Task: estimate the HSE12s result for Au5InSb2(100) surface in P21/m, monoclinic (film thickness 9.7 Å) (remark: doubtful: it includes the strain energy of another functional's geometry).
Answer: E_surf 0.4 J m-2

Q: What does PET-MAD-S 1.6+D3(BJ) (machine-learned potential) give for an ultrathin sheet of ordered In0.25Ga0.75Se in P2/m, monoclinic (number of layers: 1)?
A: The energy of cleavage is 0.3 J m-2.

Task: estimate the optB88-vdW result for Al substituting for Ga in rock-salt GaN in Fm-3m (1 in 27).
Answer: calculated largest spacing between adjacent energy levels near the Fermi level 0.522 eV and calculated ε(lowest unoccupied) − ε(highest occupied) 0.522 eV
Experiment gives undoped GaN (wurtzite, P63mc) a band gap of 3.4 eV (optical).

Task: estimate the LDA result for HgRbF2Br(010) surface in P21/m, monoclinic (film thickness 9.7 Å).
Answer: EA 4.1 eV

Q: What does MACE-MPA-0 (machine-learned potential) give for an In atom occupying a Co lattice site in B20 CoSi (substituted fraction x = 1/16)?
A: The substitution energy is 4.8 eV.

Q: What does PBEsol give for P substituting for O (site 2 of 3) in Pb3Hf2SnO9 in P3m1 (1 in 18) (remark: doubtful)?
A: The net spin magnetisation per cell is 0.125 μB and the maximum local spin moment is 0.054 μB.

Q: What does r2SCAN give for a Lu atom occupying a Zr lattice site in tetragonal ZrO2 (substituted fraction x = 1/8)?
A: The net spin magnetisation per cell is 0.969 μB and the maximum local spin moment is 0.060 μB.

Q: What does HSE06 give for an Y atom occupying an In lattice site in GaIn6N7 in R-3, rhombohedral (substituted fraction x = 1/12)?
A: The substitution energy is -4.3 eV.

Q: What does mBEEF give for ZnCu6Ni in P4/mmm, tetragonal?
A: The average DOS within approximately ±0.4 eV of the Fermi level is 0.345 states/eV per atom.

Task: estimate the r2SCAN result for YLaGe3 in Cmcm, orthorhombic.
Answer: formation energy from the elements -0.8 eV per atom

Q: What does r²SCAN+SOC give for an Al atom occupying a Zn lattice site in ZnCa2SrO4 in Cmcm, orthorhombic (substituted fraction x = 1/4)?
A: The substitution energy is -1.4 eV.

Task: estimate the BEEF-vdW result for a Ba atom occupying a Ca lattice site in Sn2Pd4CaSr in P-6m2, hexagonal (substituted fraction x = 1/4).
Answer: average DOS within approximately ±0.4 eV of the Fermi level 0.521 states/eV per atom